In experiments on Kr (Fm-3m) at ambient pressure, the band gap is 11.59 eV. Calculations on cubic krypton (Im$\bar{3}$m) (at 1.5 GPa) with HSE06+D3 yield a theoretical band gap E$_{g}$ of 8.78 eV.
With optB86b-vdW, we obtain for triclinic C$_{23}$H$_{12}$F$_{3}$NO$_{6}$S$_{4}$ (P$\bar{1}$) a theoretical band gap E$_{g}$ of 0.95 eV.
Calculations on tetragonal MgMnSe$_{2}$ (P4/mmm) with PBEsol (remark: not the ground state) yield a theoretical band gap E$_{g}$ of 0.00 eV.
With HSE06, we obtain for tetragonal Ba$_{2}$NiPtRu$_{2}$Ge$_{4}$ (P$\bar{4}$m2) a theoretical band gap E$_{g}$ of 0.00 eV.
With HSE06, we obtain for BaBiSe2F (P4/nmm) (+1.5% uniaxial strain along [110]) a theoretical band gap E$_{g}$ of 1.10 eV.
Calculations on tetragonal Fe$_{6}$SnSi (P4/mmm) (+3.6% uniaxial strain along [110]) with PBEsol yield a theoretical band gap E$_{g}$ of 0.00 eV.
Calculations on trigonal LiYbAg$_{2}$Sb$_{2}$ (P$\bar{3}$m1) (+3% biaxial strain in the (0001) plane) with r2SCAN yield a theoretical band gap E$_{g}$ of 0.00 eV.
Calculations on Mn2CrTe6 (C2/m) (on the lattice of V2CrTe6) with HSE06 yield a theoretical band gap E$_{g}$ of 0.00 eV.